According to DFT-HSE06, tetragonal Bi2OSr4 (I4mm) has a computed band gap of 1.50 eV.
According to AK13, hexagonal Ga4SSe3 (P63mc) has a computed band gap of 2.26 eV.
At the DFT-PBEsol level, Y3Hg4Al2 (C2/m) (on the lattice of Y3Zn4Al2) shows a computed band gap of 0.00 eV.
At the HSE06+D3(BJ) level, monoclinic C5H4Cl2OS2 (C2/c) shows a computed band gap of 4.13 eV.
At the HSE06+D3(BJ) level, orthorhombic HSScSe (Cmc21) ((010) biaxial strain, ε = +1%) shows a computed band gap of 1.99 eV.
According to DFT-HSE06, orthorhombic Pb3Se3SnTe (Amm2) has a computed band gap of 0.19 eV.
At the DFT-HSE06 level, Ta2CoNiSi4 (Pm) shows a computed band gap of 0.00 eV.
At the HSE06+D3(BJ) level, monoclinic NbSe2Te2Zr (C2/m) shows a computed band gap of 0.00 eV.
Experimentally, Ag1.5Cu1.5PS4 (alloy, Pmn21) has a band gap of 2.37 eV (diffuse reflectance). According to B1WC, triclinic Ag3Cu3P2S8 (P1) has a computed band gap of 2.33 eV.
At the GW (G0W0 from PBE) level, NaCd2InSe4 (I-42m) shows a computed band gap of 1.90 eV.
According to M11, thortveitite-type manganese pyroarsenate (magnetic ordering: ferromagnetic) has a computed band gap of 9.17 eV.
According to r²SCANh, monoclinic As4C2ClFLa2 (Pm) has a computed band gap of 0.83 eV.
According to LAK, CsCrSO6 (P312) has a computed band gap of 0.53 eV.
At the DFT-PBEsol level, Na2TeF6 (P-31c) shows a computed band gap of 3.83 eV.
Experimentally, unstrained SiO2 (quartz, P3121) has a band gap of 9.0 eV (approximate). At the HLE17 level, monoclinic SiO2 (silica) (Cc) (+3% shear, axes [010] and [001]) shows a computed band gap of 6.98 eV.
At the DFT-PBEsol level, tetragonal Al3NiPtRh (P4mm) (uniaxial [110] strain of +1.2%) shows a computed band gap of 0.00 eV.